1. monoclinic Al₂InAsSb₂ in Cm, No. 8: DFT-PBE formation enthalpy -0.22 eV atom⁻¹
2. SnGeSiN4 in I212121: DFT-PBEsol a 6.800 Å, b 6.940 Å, lattice parameter c 6.989 Å, theoretical density 5.547 g/cc, nearest-neighbor distance averaged over all atoms 1.804 Å
3. rhombohedral B₂AsSb in R3m, No. 160: SevenNet-l3i5 (machine-learned potential) V/N 15.9 Å3/atom
4. trigonal MoSSe in P3m1, No. 156, +1.5% biaxial strain in the (0001) plane, other dimensions held: DFT (LDA) directional harmonic mean hole mass ⟨1/mh*⟩⁻¹ 0.725 m_e
5. Ti6TaVC4 in Cm, at 9 GPa: SevenNet-0 (machine-learned potential) V/N 12.4 Å3/atom
6. trigonal HgCd₂S₂Se in P3m1, No. 156: Stillinger-Weber (force field) lowest ω_opt(Γ) (< 0 if imaginary) 57.69 1/cm
7. rhombohedral Mo₂WNb₂ in R3̄m, No. 166, -3% biaxial strain in the (0001) plane, other dimensions held: PET-OMAD-S (machine-learned potential) strain-induced change in total energy 47.31 meV/atom, mean in-plane stress (negative in compression) -16.73 GPa
8. monoclinic Mn₂LiN₂F₂ in Cm, No. 8, +0.5% biaxial strain in the (001) plane: DFT-PBE (remark: not the ground state) V/N 11.7 Å3/atom
9. FeOCl-type zirconium nitride iodide: PBE+D3(BJ) a 3.735 Å, b 4.100 Å, lattice parameter c 9.367 Å, theoretical density 5.374 g/cc, nearest-neighbor distance averaged over all atoms 2.413 Å [measured: a = 4.114, b = 3.724, c = 9.431 Å (on the paper's own axes), density 5.31 g/cm³ (FeOCl type, X-ray density, X-ray powder diffraction)]
10. NbWMo in P3m1: PW91 V/N 16.5 Å3/atom
11. rhombohedral FeCdOS in R3m, No. 160, -1.5% uniaxial strain along [0001]: DFT-PBEsol total magnetic moment per atom 0.94 μ_B/atom
12. cubic AlCuCo in F4̄3m, No. 216: DFT-PBE total magnetic moment per atom 0.21 μ_B/atom
13. orthorhombic Fe₂SeS in Pmc2₁, No. 26: DFT (LDA) bulk modulus K 176 GPa
14. tetragonal MnPdSb in I4̄m2, No. 119: WC (remark: not the ground state) DOS near EF (about ±0.4 eV) 0.438 states/eV per atom, largest atomic spin magnetic moment 4.203 Bohr magnetons [measured: MnPdSb (half-Heusler, F-43m): ordered moment 3.95 μB (for Mn, spin moment only, XMCD sum rules)]
15. rhombohedral Cd₅S₃Se₂ in R3m, No. 160: DFT (r2SCAN) formation enthalpy -0.77 eV atom⁻¹
16. trigonal Mg₈S₄Se₃Te in P3m1, No. 156: HSE06@PBE theoretical bandgap energy 2.01 eV